DFT results

Formula, Space group, experimental value, Theory, Cell volume per atom [A^3/atom]
ordered YSb₀.₅As₀.₅, "I4₁/amd, #141", -, r²SCAN+rVV10, 27.0
Cs1 F6 Mn2, "Fd-3m, #227", -, r2SCAN meta-GGA, 16.4
RbMnCl4, P21/c, -, r²SCAN+U+rVV10, 26.6
molybdenum tribromide, "R-3, #148", "MoBr3 (Pmmn): volume 28.70 Å³/atom (298 K, diffraction)", r2SCAN meta-GGA, 29.8
Cu5Al, P-62m, -, r2SCAN meta-GGA, 11.8
Sn3 Sr1, "Pm-3m, #221", -, r²SCAN+rVV10, 27.9
LaPtGe, Pnma, -, r2SCAN meta-GGA, 21.8
Li3 O5 V2, "P-1, #2", -, r²SCAN+U, 8.6
O14 S3 V2, "C2, #5", -, r²SCAN+U+rVV10, 13.3
Ba1 I2 O6, "C2/c, #15", -, GGA-PBE, 19.8
Ba2PbWO6, P21/c, -, r2SCAN meta-GGA, 16.2
Br8 Cs2 Mn3, "P-3m1, #164", -, r²SCAN+U, 40.5